Computed values

| Crystal | Symmetry | System | Method | Remark | Result | experimental value |
|---|---|---|---|---|---|---|
| fluorite-type CoSi2 | Fm-3m | - | DFT (LDA) | - | B0 202 GPa | CoSi2 (Fm-3m): bulk modulus = 158 GPa (298 K, 660 Å film on Si(100), from fitted C11 and C12, Brillouin scattering) |
| hexagonal La1 Sn6 V6 | P6/mmm, #191 | - | DFT-PBEsol | - | V/N 18.5 Å³/atom | - |
| epsilon-TaN (10-10) surface | P-62m, #189 | 7.5 Å slab | DFT-r2SCAN | - | calculated band gap 0.00 eV | bulk TaN (ε, hexagonal, P-62m): band gap = 0 eV (a metal, no gap) |
| rock-salt GaTe | Fm-3m | - | DFT-r2SCAN | - | V/N 25.2 Å³/atom | GaTe (C2/m): volume = 29.94 Å³/atom (diffraction) |
| tetragonal Cu1 Ni1 Te1 (001) surface | P4/nmm, #129 | 5.8 Å slab | DFT-PBEsol | doubtful: the k-mesh, or the interpolation on it, may be too coarse | density of states N(E) averaged over approximately EF ± 0.2 eV 0.923 states/eV per atom | - |
| XA-type Fe2CoSi | - | nickel at the cobalt position, substitution level 1/8 | MS0 | doubtful: it includes the strain energy of another functional's geometry | substitutional energy 0.09 eV | - |
| monoclinic Pt1 Se6 Ta2 | C2/m, #12 | - | HISS | - | density of states N(E) averaged over approximately EF ± 0.2 eV 0.118 states/eV per atom | - |
| In2Ga2P3As | R3m | neutral H interstitial, 48-atom cell, from the pure elements | SOGGA | doubtful: it includes the strain energy of another functional's geometry | formation enthalpy 1.10 eV | - |
| tetragonal Co1 Cr4 Ni1 S8 | I-4m2, #119 | neutral nickel-on-sulfur antisite defect (next to 1 Co and 3 Cr), 28-atom supercell | DFT-r2SCAN | doubtful | density of states N(E) averaged over approximately EF ± 0.4 eV 0.465 states/eV per atom; spin polarisation in the vicinity of the Fermi level 27.21 %; net spin magnetisation per cell 22.38 μ_B; maximum atom-resolved spin moment 3.019 μ_B | - |
| BaMgF4 | - | (010) film, about 7 Å thick, with H for the outermost F | DFT-PBEsol | - | E_vac − E_CBM 2.23 eV | - |
| Cs2Cu3HfF12 | R-3m | neutral Cs interstitial, 36-atom cell | DFT-PBEsol | not the ground state | calculated largest energy gap near the Fermi level 1.959 eV; calculated energy gap between occupied and unoccupied states 0.000 eV | - |
| InRhO3 perovskite (001) surface | - | 7.9 Å slab | DFT-r2SCAN | - | E_vac − E_CBM 4.46 eV | - |
| Mg2Co3Ga | P63/mmc | (10-10) surface, 8.4 Å film | PET-OMat-S (machine-learned potential) | - | surface formation energy 1.50 J m-2 | - |
| orthorhombic Pb4 S5 Se2 Sn4 Te1 | Immm, #71 | - | DFT-PBEsol | - | heat of formation -0.46 eV per atom | - |
| FeCoPt | Imm2 | - | SevenNet-0 (machine-learned potential) | - | B0 171 GPa | - |
| trigonal Ag2 Au7 (10-10) surface | P-31m, #162 | 8.6 Å slab | DFT (LDA) | doubtful: it includes the strain energy of another functional's geometry | surface formation energy 1.62 J m-2 | - |